DFT results

Calculations on the Co_Cu defect in CaCu2S2 (P-3m1) with r2SCAN with HSE06 band edges (remark: further charges may be stable) yield a (+1/0) charge transition level above the VBM of 0.80 eV and a (+1/0) charge transition level below the CBM of 1.62 eV.

With r2SCAN with HSE06 band edges, we obtain for the P_i defect in B2AsP (P-4m2) a ZPL energy for hole capture by the -1 charge state of 0.96 eV, a Franck-Condon shift dFC for capture of a hole by a center of charge -1 of 0.31 eV, a mean phonon energy Eph for capture of a hole by the -1 charge state of 27 meV, a lower limit on the Huang–Rhys factor for hole capture by a center of charge -1 of 11.3, a classical energy barrier for hole capture by multiphonon emission at charge -1 of 0.34 eV and an emission peak energy for radiative hole capture in charge state -1 of 0.65 eV.

With DD-RSH-CAM, we obtain for Li on Mg's site in MgO (Fm-3m) (remark: further charges may be stable) a 300 K emission peak width (FWHM) for capture of a CBM electron by the 0 charge state of 0.81 eV.

With r²SCAN, we obtain for Dy3GaS6 (110) (Cmc21) (top layer S, then Dy, from the bulk band edges) (remark: 4f levels left out) an electron affinity of 3.50 eV.

Calculations on a disordered solid solution of Al0.25Sc0.75B2 (P6/mmm) with r²SCAN yield an average Al–B nearest-neighbor distance of 2.49 angstrom and an average Sc–B nearest-neighbor distance of 2.50 angstrom.

Calculations on Sr3Ta2O8 (001) (C2/c) (top layer half a plane of Sr, then O, from the bulk band edges) with HSE yield an ionisation energy of 6.19 eV.

Calculations on the neutral Vac_Sc defect in Sc2GeTe (P63/mmc) (in the scandium-rich limit) with r²SCAN yield an energy of formation with atoms fixed at their unrelaxed positions of 4.46 eV.

With r²SCAN, we obtain for rock-salt indium monoselenide (110) (Fm-3m) (top layer half a plane of InSe, then InSe) a work function Φ of 4.35 eV. Experimentally, InSe (R3m) has a work function of 4.5 eV ((001) face, XPS secondary-electron cutoff).

With r2SCAN+U, we obtain for ZnMnSi2O6 (100) (C2/c) (top layer O, then O, Si, half a plane of O and ZnMn) a magnetic moment within the atomic spheres of the uppermost Mn atoms of 4.11 μ_B.

Calculations on the Vac_N defect in C4H4BrN2NaO3 (C2/c) (8f position, fractional coordinates 0.25, 0.49, 0.99, with the compound's decomposition products as reservoirs) with r2SCAN+rVV10 with HSE06 band edges yield a defect formation energy at mid-gap of 2.39 eV.

Calculations on InTiS2 (P3m1) with r2SCAN+rVV10 yield an energy of exfoliation of 43.0 meV Å⁻², an E_exf of 106 meV/atom, an E_exf (lower-energy stacking) of 48.8 meV Å⁻², a monolayer DOS at EF of 0.46 per eV per atom and a vacuum level difference between the two sides of the monolayer of 1.95 eV.

With r2SCAN with HSE06 band edges, we obtain for the Vac_Te defect in arsenopyrite-type RuSbTe (remark: further charges may be stable) a (+2/+1) charge transition level above the VBM of 0.03 eV, a (+2/+1) charge transition level below the CBM of 1.04 eV, a (+1/0) charge transition level above the VBM of 0.35 eV, a (+1/0) charge transition level below the CBM of 0.72 eV, a (0/-2) charge transition level above the VBM of 0.69 eV and a (0/-2) charge transition level below the CBM of 0.38 eV.